When HfTiIr4Ga2 in Cmmm is calculated with hybrid DFT (HSE06), the calculated band gap is 0.00 eV.
When an Al₅As₂Sb₃(112̄0) slab in R3m, rhombohedral (film thickness 6.3 Å) is calculated with DFT (r2SCAN), the calculated band gap is 0.39 eV.
When a Ra₂AsI(112̄0) slab in R3̄m, rhombohedral (film thickness 4.9 Å) is calculated with hybrid DFT (HSE06), the calculated band gap is 1.53 eV.
When a MgRh₃In₂(101̄0) slab in P3̄m1, trigonal (film thickness 7.7 Å) is calculated with hybrid DFT (HSE06), the calculated band gap is 0.00 eV.
When a CsBr₃(112̄0) slab in R3̄m, rhombohedral (film thickness 12.8 Å) is calculated with hybrid DFT (HSE06), the calculated band gap is 3.16 eV.
When a Mg₅VRh₆(0 1 0) slab in Cmmm, orthorhombic (film thickness 6.5 Å) is calculated with DFT (PBEsol), the calculated band gap is 0.00 eV.
When a (110) film of TiV2Mo (about 9 Å thick, with Hf for the outermost Ti) is calculated with DFT (PBEsol), the calculated band gap is 0.00 eV.
When a TiPdGe(112̄0) slab in P6̄m2, hexagonal (film thickness 10.6 Å) is calculated with hybrid DFT (HSE06), the calculated band gap is 0.00 eV.
We ran HISS on ScAgSe₂ in P2₁2₁2₁, orthorhombic and found that its calculated band gap is 2.11 eV.
We ran HSE12 on an AgBO₂(0 0 1) slab in C2/c, monoclinic (film thickness 9.5 Å) and found that its calculated band gap is 4.03 eV.
We ran HISS+SOC on zircon-type LuVO₄ in I4₁/amd, tetragonal and found that its calculated band gap is 5.30 eV. When it is measured, the band gap is 3.79 eV (normal-incidence reflectance maximum).
We ran DD-r²SCANH on Mg₃CdSn₂O₈ in Pm, monoclinic and found that its calculated band gap is 5.32 eV.
We ran hybrid DFT (HSE06) on a Fe₅Pt₂PdNi₂(1 1 0) slab in Pmmm, orthorhombic (film thickness 4.3 Å) and found that its calculated band gap is 0.00 eV.
We ran DFT (PBEsol) on Hf2Nb2CN2 in Imm2 and found that its calculated band gap is 0.00 eV.
When a Ba₃In₂O₄S₂(1 0 1) slab in I4/mmm, tetragonal (film thickness 8.4 Å) is calculated with hybrid DFT (HSE06), the calculated band gap is 1.62 eV.
When NiAuSnSb in P3m1 is calculated with hybrid DFT (HSE06), the calculated band gap is 0.00 eV.
When a Co₂AuCu₃Sn₆(112̄0) slab in P312, trigonal (film thickness 3.5 Å) is calculated with hybrid DFT (HSE06), the calculated band gap is 0.00 eV.
We ran DFT (LDA) on an Au₂Ag₇Ga₂(1 1 0) slab in C2/m, monoclinic (film thickness 4.6 Å) and found that its calculated band gap is 0.00 eV.
When a 2D sheet of V₃Te₂ in I4/mmm, tetragonal (1-layer) is calculated with HSE06+D3(BJ), the calculated band gap is 0.00 eV.
When Cu2CdSiSSe3 in Cm is calculated with v2-sregTM, the calculated band gap is 0.77 eV.
When a TiTa₂Nb₂(1 1 0) slab in C2/m, monoclinic (film thickness 8.7 Å) is calculated with HISS, the calculated band gap is 0.00 eV.
We ran DFT (r2SCAN) on the (100) surface of BaGa2Si2 in Cmcm (8.5 Å film) and found that its calculated band gap is 0.00 eV.
We ran r²SCAN+D3(BJ) on the (100) surface of MgCuZn2Se4 in I-42m (5.6 Å film) and found that its calculated band gap is 0.00 eV.
When a TaPd₂(0 1 0) slab in Immm, orthorhombic (film thickness 9.6 Å) is calculated with rev-vdW-DF2, the calculated band gap is 0.00 eV.